First-principles data

[PBEsol+D3(BJ)] Cs₂Sr₂PAs (P4mm): cell volume per atom = 36.2 Å3/atom
[r²SCAN] BaSmFe₂O₅ (P4/mmm): computed energy band gap = 0.00 eV
[MS1] Y₈ON (C2): computed energy band gap = 0.00 eV
[GGA-PBEsol] Sc₂FeZn₄Ge₂ (I4/mmm), using the Sc₂FeAl₄Ge₂ cell parameters: compression modulus = 89 GPa
[r²SCAN] LaCuSn₂ (Cmcm): computed energy band gap = 0.00 eV
[r²SCAN] NbNiSi₃ (Cmmm), ε_[001] = -0.8%, uniaxial: maximum distance from Nb to its first-shell neighbors = 3.364 angstrom, mean lateral strain ε_lat = 0.199 %
[HSE] RbMoO₃Cl (P2₁/m) (remark: doubtful): electron effective mass = 5.98 m0
[HSE] La2Ir4GaSi3 (P-4m2): heat of formation = -1.10 eV per atom
[GGA-PBEsol] Ag₃Te₆BrCl₂ (P1), 3 GPa: cell volume per atom = 25.2 Å3/atom
[r²SCAN] W₃Zn₃O₈ (R3̄m): cell volume per atom = 10.9 Å3/atom
[r²SCAN+rVV10] Ru₄IrNiAl₆ (P4mm): N(E) within ~0.4 eV of E_F = 0.512 states/eV per atom
[r²SCAN] TaP (I4₁md), biaxially strained by +1.5% in the (100) plane: strain energy E_s = 7.264 meV per atom, mean in-plane stress σ_∥ (positive = tensile) = 5.126 GPa
[rVV10] C₁₀H₈I₂N₂Pt (C2/c), 6 GPa (remark: without LO-TO splitting): ω_max(Γ) = 3146 cm⁻¹
[r²SCAN] GeC (P3m1), 5 GPa: dilatation ΔV/V = -2.481 %
[SevenNet-0 (machine-learned potential)] MgZn₇S₅Se₃ (P3m1): single-crystal elastic constant C44 = 22.11 GPa, polycrystalline Poisson's ratio ν (Hill average) = 0.322, longitudinal wave speed c_L in a polycrystal = 4.822 km s⁻¹, transverse wave speed c_T in a polycrystalline solid = 2.471 km s⁻¹, θ_D from the mean sound velocity = 294.8 K
[rev-vdW-DF2] AgAuNiIn (P3m1): N(E) within ~0.2 eV of E_F = 0.543 states/eV per atom, ⟨v_F⟩ = 5.521 10⁵ m/s
[r²SCAN] PbGeTe₆ (P4/mmm), +2.4% (110) biaxial strain, out-of-plane dimension fixed: N(E) within ~0.2 eV of E_F = 0.395 states/eV per atom, mean in-plane stress σ_∥ (positive = tensile) = 2.205 GPa
[GGA-PBEsol] Ag₅Au₃ (P2/m): N(E) within ~0.2 eV of E_F = 0.255 states/eV per atom, G_VRH = 34.92 GPa, Hill-averaged Young's modulus = 96.67 GPa, polycrystalline Poisson's ratio ν (Hill average) = 0.384, longitudinal wave speed c_L in a polycrystal = 3.644 km s⁻¹, transverse wave speed c_T in a polycrystalline solid = 1.579 km s⁻¹
[PET-OMat-S (machine-learned potential)] Fe₅Ni₇ (C2/m): G_VRH = 75.42 GPa, Hill-averaged Young's modulus = 196.6 GPa, polycrystalline Poisson's ratio ν (Hill average) = 0.303, longitudinal wave speed c_L in a polycrystal = 5.591 km s⁻¹, transverse wave speed c_T in a polycrystalline solid = 2.970 km s⁻¹, θ_D from the mean sound velocity = 442.1 K
[r²SCAN] ZrNb (Pmm2): N(E) within ~0.2 eV of E_F = 1.562 states/eV per atom
[HSE] Y3Sb2Te (P-3m1): heat of formation = -1.50 eV per atom
[HSE] Cu₂GeSe₃ (Cc), shear strain of +3.6% between the [100] and [010] directions: computed minimum direct band gap = 0.497 eV [measured: unstrained Cu2GeSe3 (Cc): band gap 0.81 eV (300 K, optical absorption edge)]
[GGA-PBEsol] Sr₂BiI (R3̄m): cell volume per atom = 39.4 Å3/atom
[HSE] La₂RhCuB₂N₂ (P4̄m2): heat of formation = -0.99 eV per atom
[GGA-PBEsol] CaLi₄As₂ (R3̄m): electron effective mass = 0.38 m0
[WC] Au2CdSiS4 (Pmn21): computed energy band gap = 1.39 eV
[HSE] CdSnSeTe (P6₃mc): electron effective mass = 0.12 m0
[WC] Rh₂Co₃ (Fmmm): magnetic moment = 1.25 Bohr magnetons per atom
[rVV10] ordered HfSe₁.₇₅Te₀.₂₅ (P3m1), biaxially strained by -1.5% in the (0001) plane: N(E) within ~0.4 eV of E_F = 0.188 states/eV per atom, strain energy E_s = 4.644 meV per atom, mean in-plane stress σ_∥ (positive = tensile) = -1.812 GPa
[AM05] NiTa2Ge2 (C2/m) (remark: doubtful: it includes the strain energy of another functional's geometry): heat of formation = -0.35 eV per atom
[DFT-LDA] Ru₃Ge (Fm3̄m): heat of formation = 0.22 eV per atom
[GGA-PBEsol] Sc3Au2Ga (P4/mmm) (remark: without LO-TO splitting): ω_max(Γ) = 233 cm⁻¹